{"formula": "Ta6C2N", "sg": "P-31m, No. 162", "xc": "DFT (r2SCAN)", "volume [Å³/atom]": 13.6}
{"formula": "CaNb2O4", "sg": "Pbcm", "experimental value": "volume = 12.55 Å³/atom (diffraction)", "xc": "DFT-PBEsol", "volume [Å³/atom]": 12.4}
{"formula": "NiTaB", "sg": "P-62m, No. 189", "xc": "DFT (r2SCAN)", "volume [Å³/atom]": 10.9}
{"formula": "PtNd2Si3", "sg": "Fmmm, No. 69", "xc": "DFT-PBEsol", "volume [Å³/atom]": 20.4}
{"formula": "Fe4Ti3ScSb4", "sg": "P-43m, No. 215", "xc": "DFT (r2SCAN)", "volume [Å³/atom]": 18.6}
{"formula": "BeHf3Sc3Ge2", "sg": "P-62m, No. 189", "xc": "DFT-PBEsol", "volume [Å³/atom]": 19.0}
{"formula": "Hf2BiYO8", "sg": "P-1, No. 2", "xc": "DFT-PBEsol", "volume [Å³/atom]": 12.7}
{"formula": "V3WB2", "sg": "Amm2", "xc": "DFT (r2SCAN)", "volume [Å³/atom]": 10.9}